DFT results

1. Sn5GeSi3C (space group Cm): HSE06 volume per atom 24.7 Å^3/atom
2. WVGe4 (space group C2/m, No. 12): HSE06 theoretical band gap 0.00 eV
3. AlZnNi4Zr2 (space group P-3m1, No. 164): r2SCAN formation enthalpy -0.53 eV per atom
4. NaCs3Te (space group Pm-3m, No. 221): PBEsol effective mass of electrons 0.27 m0
5. Bi2Mg2NaK (space group P4mm, No. 99): r²SCAN+SOC volume per atom 31.6 Å^3/atom
6. Ga2InB2As5 (space group R3m, No. 160): PBEsol Voigt–Reuss–Hill shear modulus 44.04 GPa, isotropic Young's modulus in the Voigt–Reuss–Hill (VRH) scheme 111.2 GPa, C11 126.5 GPa, C12 47.67 GPa, C13 43.67 GPa, C33 189.9 GPa
7. Ga2Ni3Ge (space group P-3m1, No. 164): LDA density of states within about 0.2 eV of the Fermi energy 0.333 states/eV per atom
8. InZrSc (space group I4mm, No. 107): N12 volume per atom 22.3 Å^3/atom
9. AlB2 (space group P6/mmm, No. 191): r2SCAN (remark: without LO-TO splitting) top zone-centre optical mode 997 cm^-1 [measured: highest zone-centre phonon = 980 cm⁻¹ (hexagonal AlB2-type, Raman scattering)]
10. In4GaAs3P2 (space group R3m, No. 160), at a pressure of 1 GPa: r2SCAN frequency of the lowest Γ-point optical mode (negative values denote imaginary frequencies) 34.57 cm^-1
11. V4Mo (space group I4/m, No. 87): PBEsol (remark: without LO-TO splitting) top zone-centre optical mode 272 cm^-1
12. O3-CrLiO2: LAK net magnetic moment μ 0.75 μ_B/atom
13. PbIn2CaBr6 (space group R3, No. 146), +1.5% strain applied along the [0001] axis: PBEsol energy difference ΔE with respect to the unstrained lattice 0.214 meV per atom, uniaxial normal stress (compression negative) 0.130 GPa
14. Pb3BaO4 (space group I4mm, No. 107): HSE06 ρ 7.530 g/cc, mean nearest-neighbor separation 2.325 Å, lattice parameter a 5.811 Å, cell parameter along the c axis 10.75 Å, average nearest-neighbor distance at the 4-coordinate Ba site 2.530 Å
15. MgBaPH (space group P3m1, No. 156): PBEsol (remark: without LO-TO splitting) top zone-centre optical mode 904 cm^-1
16. Li2RbCsI4 (space group Imm2, No. 44), +1% (100) biaxial strain: HSE06 theoretical lowest direct band-gap energy E_dir 4.613 eV
17. Ge3Si6C (space group Cm, No. 8), -3% strain applied along the [001] axis: BEEF-vdW volume per atom 18.9 Å^3/atom
18. Al5CuRu4 (space group P4/mmm, No. 123): PBEsol (remark: without LO-TO splitting) top zone-centre optical mode 356 cm^-1
19. In3P2Sb (space group I-4m2, No. 119), at a pressure of 2 GPa: PET-OMAD-S (machine-learned potential) average κL at 300 K 9.849 W/(m K), κL (⊥ c, 300 K) 11.55 W/(m K), average lattice thermal conductivity of the isotopically pure crystal at 300 K 9.883 W/(m K)
20. As2S2Se (space group R-3m, No. 166): LDA C33 47.47 GPa, C44 32.60 GPa, Hill-averaged Poisson ratio 0.215
21. Ca6STeSe4 (space group C2/m, No. 12): r2SCAN average nearest-neighbor distance at the 6-coordinate Ca site 2.988 Å
22. Co4NbSc (space group F-43m, No. 216): PET-OMat-S (machine-learned potential) Voigt–Reuss–Hill shear modulus 79.08 GPa, isotropic Young's modulus in the Voigt–Reuss–Hill (VRH) scheme 204.7 GPa, C11 252.4 GPa, C12 122.8 GPa, C44 90.35 GPa, Hill-averaged Poisson ratio 0.294
23. Sc2CuAl3 (space group Cm), on the lattice of Y2CuAl3: rev-vdW-DF2 theoretical band gap 0.00 eV
24. LuZnPO (space group R-3m): LDA hole eff. mass (directional harmonic avg.) 0.329 m0